crystal	space group	theory	remark	calculated energy band gap [eV]	observed
LiLa(CN2)2	P21/m	HSE06	-	4.27	-
KCrMoF$_{6}$	I-4m2	r²SCAN	-	0.98	-
CaSiN$_{2}$	P2$_{1}$2$_{1}$2$_{1}$	an optimally tuned hybrid	-	5.94	CaSiN2 (Pbca): optical gap 4.5 eV (at an unstated temperature, by diffuse reflectance)
Nd2MgSnO6	P21/c	GW (G₀W₀@r²SCAN)	4f levels left out	6.48	-
Cs$_{6}$AuSbTe	P2$_{1}$2$_{1}$2$_{1}$	HSE06	-	0.86	-
Li$_{5}$GaO$_{4}$	P-4m2	HSE06	-	5.85	-
CaBiOCl$_{3}$	Cmmm	r²SCAN+rVV10	-	2.82	-
monazite-type CaSO4	P21/c	r²SCAN	-	7.04	-
PtI4	I41/a	HSE06	-	1.35	-
ZnCl$_{2}$	Pnnm	HSE06	-	4.72	-
TlS	P-62m	HSE06 with spin-orbit coupling	-	1.41	TlS (I4/mcm): band gap 0.9 eV
Tl2SrCr2O8	R-3m	HSE06	-	3.52	-
Ti$_{3}$VNi$_{4}$Sn$_{4}$	P-43m	r²SCAN	-	0.00	-
Tl2HgSe4	Pmn21	r²SCAN+rVV10	-	0.18	-
YZn$_{3}$N$_{3}$	P6$_{3}$/m	HSE06	-	1.50	-
Ba$_{2}$SrMoO$_{6}$	P2$_{1}$/c	HSE06	-	3.60	-